Calculated properties

Ca2BiScO6 [P21/c] / DFT (r2SCAN) / volume 12.8 Å³/atom
tetragonal Ni$_3$CuBe$_2$Zn [No. 107] / DFT (r2SCAN) / volume 9.9 Å³/atom
Y3Pa4C10 [C2/m] / DFT (r2SCAN) / volume 15.1 Å³/atom
orthorhombic CoNi [No. 51] / DFT (PBEsol) / volume 10.4 Å³/atom
tetragonal Hf$_3$P [No. 82] / DFT (r2SCAN) / volume 19.0 Å³/atom
Hf3InO [Pm-3m] / DFT (r2SCAN) / volume 17.7 Å³/atom
cubic hafnium oxide [No. 225] / DFT (r2SCAN) / volume 10.8 Å³/atom; vs measured: volume = 11.15 Å³/atom (diffraction)
tetragonal Ir$_4$Zn$_2$GaAl [No. 123] / DFT (r2SCAN) / volume 13.5 Å³/atom
hexagonal Ti$_6$SnN$_3$ [No. 194] / DFT (r2SCAN) / volume 13.1 Å³/atom
rhombohedral HfTa$_4$N$_3$ [No. 166] / DFT (r2SCAN) / volume 12.9 Å³/atom
tetragonal NaLa$_2$CuGa$_2$Ta$_2$O$_{12}$ [No. 86] / DFT (r2SCAN) / volume 11.7 Å³/atom
orthorhombic Pt$_3$Ge$_2$ [No. 63] / DFT (r2SCAN) / volume 16.2 Å³/atom; vs measured: Pt3Ge2 (Pnma): volume = 15.83 Å³/atom (diffraction)
orthorhombic tellurium trioxide (TeO$_3$) [No. 58] / r²SCAN+rVV10 / volume 11.7 Å³/atom; vs measured: TeO3 (R-3c): volume = 11.27 Å³/atom (diffraction)
tetragonal Ca$_4$Pd$_3$Pt [No. 123] / DFT (r2SCAN) / volume 21.3 Å³/atom
cubic MnFe$_3$Co$_2$Rh$_2$ [No. 224] / DFT (r2SCAN) / volume 12.7 Å³/atom
cubic ZrNb$_3$Re$_4$ [No. 229] / DFT (r2SCAN) / volume 16.6 Å³/atom
monoclinic AlWO$_4$ [No. 12] / DFT (r2SCAN) / volume 9.9 Å³/atom; vs measured: volume = 9.78 Å³/atom (diffraction)
tetragonal Ni$_4$Be$_2$Zn [No. 107] / DFT (r2SCAN) / volume 9.7 Å³/atom
Cd2SnGeN4 [I-4] / DFT (r2SCAN) / volume 14.3 Å³/atom
tetragonal zinc sulfide (ZnS) [No. 136] / DFT (r2SCAN) / volume 20.6 Å³/atom; vs measured: ZnS (8-layer polytype, P63mc): volume = 19.71 Å³/atom (diffraction)
rhombohedral MgNb$_2$N$_2$ [No. 166], no spin / vdW-DF-cx / volume 12.2 Å³/atom
Ca4PtSn3 [P4/mmm] / DFT (PBEsol) / volume 25.2 Å³/atom
rhombohedral Ti$_3$N [No. 166] / DFT (r2SCAN) / volume 13.7 Å³/atom
orthorhombic LiGe$_2$N$_3$ [No. 36] / DFT (r2SCAN) / volume 11.1 Å³/atom
orthorhombic Zr$_9$O$_{10}$ [No. 38] / DFT (r2SCAN) / volume 12.5 Å³/atom
Zn3Mn2O5 [Cmc21] / DFT (r2SCAN) / volume 12.3 Å³/atom
tetragonal BeIn$_4$Ga$_2$F$_8$ [No. 119] / r²SCAN+rVV10 / volume 19.4 Å³/atom
2H-copper gallium oxide [No. 194] / r²SCAN+U / volume 10.9 Å³/atom; vs measured: CuGaO2 (R-3m): volume = 11.32 Å³/atom (diffraction)
Mn4Fe10AlB4 [P-4m2] / DFT (r2SCAN) / volume 10.2 Å³/atom
CoNi3 [Pmma] / DFT (r2SCAN) / volume 10.6 Å³/atom
rhombohedral Sb$_4$As$_3$ [No. 166] / r²SCAN+rVV10 / volume 26.7 Å³/atom
orthorhombic HfNF [No. 74] / DFT (r2SCAN) / volume 15.1 Å³/atom